Calculated properties

PET-OMat-S (machine-learned potential) run on Rh2NiCuAl4 [Amm2, No. 38] finished: bulk modulus = 160 GPa
PBEsol+DMFT run on Co2S [Cmcm, No. 63] finished: largest lasting moment of a d shell in the paramagnet = 0.360 μB, largest instantaneous moment of a d shell = 1.518 μB, mass enhancement of the quasiparticles = 1.692
DFT (PBEsol) run on MgMnIrPt [F-43m, No. 216] (remark: not the ground state) finished: volume = 14.2 Å³ per atom
r2SCAN meta-GGA run on InCuAl2O4 [P-6m2] finished: formation energy = -2.38 eV per atom
GAM run on CaSnO3 (calcium stannate) [I4/mcm, No. 140], in the SrSnO3 lattice finished: computed band gap = 1.51 eV; vs experiment: unstrained CaSnO3 (orthorhombic perovskite, Pnma): band gap = 4.4 eV
r2SCAN meta-GGA run on Co2AuAl4 [Imm2, No. 44] finished: density = 7.415 g/cm³, mean distance to the nearest neighbour = 2.484 Å, lattice constant a = 2.858 Å, lattice constant b = 3.432 Å, lattice constant c = 19.31 Å, mean distance from the Au site to its 12 nearest neighbours = 2.760 Å
DFT (PBEsol) run on TaV3Pd4 [Fmm2, No. 42] finished: volume = 14.4 Å³ per atom
MACE-MPA-0 (machine-learned potential) run on Ta2PdPtGe2 [Pmc21, No. 26] finished: bulk modulus = 200 GPa
WC run on La4AuAg2Ga [R-3m] finished: density of states within about 0.2 eV of the Fermi level = 0.974 states/eV per atom
HSE12 run on Ta2Nb2Ni5 [Immm, No. 71], in the Ta2Nb2Ir5 lattice finished: density of states within about 0.2 eV of the Fermi level = 0.555 states/eV per atom
DFT (PBEsol) run on Mn2CoGe [P4/mmm, No. 123] finished: bulk modulus = 204 GPa
MACE-MPA-0 (machine-learned potential) run on HgAs2 [Pna21, No. 33] (remark: without LO-TO splitting) finished: highest zone-center phonon = 229 cm⁻¹
DD-PBE0 run on chalcopyrite MgSiP2 [I-42d] finished: computed smallest direct gap = 1.915 eV, median energy of the optical transitions = 5.331 eV; vs experiment: band gap = 2.34 eV (chalcopyrite, UV-vis-NIR transmittance)
PET-OMAD-S (machine-learned potential) run on WS3 (tungsten trisulfide) [P-421m, No. 113] finished: volume = 25.0 Å³ per atom
DFT-LDA run on Rh7Ag [Fm-3m, No. 225] (remark: doubtful: it includes the strain energy of another functional's geometry) finished: formation energy = 0.17 eV per atom
SCAN0 run on CdIn2S4 (cadmium indium sulfide) [R-3m, No. 166] finished: computed band gap = 2.43 eV; vs experiment: CdIn2S4 (spinel, Fd-3m): band gap = 2.3 eV
PET-OMat-S (machine-learned potential) run on Ga3AlBAs5 [R3m, No. 160] finished: formation energy = -0.17 eV per atom
r2SCAN meta-GGA run on Ca2Au4GaGe3 [P-4m2, No. 115], uniaxially strained by +1% along [001], zero transverse strain finished: density of states within about 0.2 eV of the Fermi level = 0.392 states/eV per atom
r2SCAN meta-GGA run on ilmenite-type zinc metastannate [R-3, No. 148], -1% [0001] uniaxial strain finished: electron effective mass = 0.22 electron masses
SevenNet-0 (machine-learned potential) run on BiVCl6 [R-3, No. 148], -1% [0001] uniaxial strain finished: volume = 26.9 Å³ per atom
SCAN run on PbTiAs2O8 [C2/m, No. 12] finished: onset of strong absorption (10 per μm) = 3.516 eV, reflectance at 589 nm = 13.55 %, refractive index at 589 nm = 2.165, extinction coefficient at 589 nm = 0.000, refractive index at 193 nm = 2.035, extinction coefficient at 193 nm = 1.257
r2SCAN meta-GGA run on Mg2Zn2CdSe4Te [Cm, No. 8], 50% unlike-species pairs, Cm ordering finished: density = 4.591 g/cm³, mean distance to the nearest neighbour = 2.532 Å, lattice constant a = 34.70 Å, lattice constant b = 4.207 Å, lattice constant c = 7.305 Å, β of the conventional cell = 93.84 °
EAM (force field) run on Co4PtNi4 [I4/mmm, No. 139], +1.2% [100] uniaxial strain finished: volume = 11.3 Å³ per atom
DFT (PBEsol) run on HfZrSe10 [Amm2] finished: computed band gap = 0.00 eV
PET-MAD-S 1.6 (machine-learned potential) run on Cd4SeSPo2 [Ama2, No. 40] finished: volume = 32.2 Å³ per atom
DFT-LDA run on MnZrO3 [R3c, No. 161], under biaxial strain of -0.75% in the (0001) plane finished: magnetic moment = 0.00 μB per atom
rev-vdW-DF2 run on SnIBr2 [C2/m, No. 12], under biaxial strain of -2% in the (001) plane finished: energy relative to the unstrained cell = 2.552 meV/atom, mean in-plane stress, positive in tension = -0.461 GPa
SevenNet-l3i5 (machine-learned potential) run on MnCo4Ge6 [I-42m, No. 121] finished: shear modulus (Hill average) = 44.25 GPa, Young's modulus (Hill average) = 118.5 GPa, elastic constant C11 = 184.5 GPa, elastic constant C12 = 78.70 GPa, elastic constant C13 = 98.67 GPa, elastic constant C33 = 184.5 GPa
HSE06 hybrid DFT run on BaScRhO6 [P-31c, No. 163], under biaxial strain of -3% in the (0001) plane finished: largest spin moment on one atom = 1.179 μB
r2SCAN+D3(BJ) run on C7H5P [Pc], +0.5% uniaxial strain along [010] finished: electron effective mass = 2.11 electron masses
DFT (PBEsol) run on CrAsSe [Pca21], spins parallel finished: magnetic moment = 1.00 μB per atom
r2SCAN meta-GGA run on TaMoCo4 [P-3m1] finished: density = 11.28 g/cm³, mean distance to the nearest neighbour = 2.466 Å, lattice constant a = 4.740 Å, lattice constant c = 7.759 Å, mean distance from the Mo site to its 16 nearest neighbours = 2.799 Å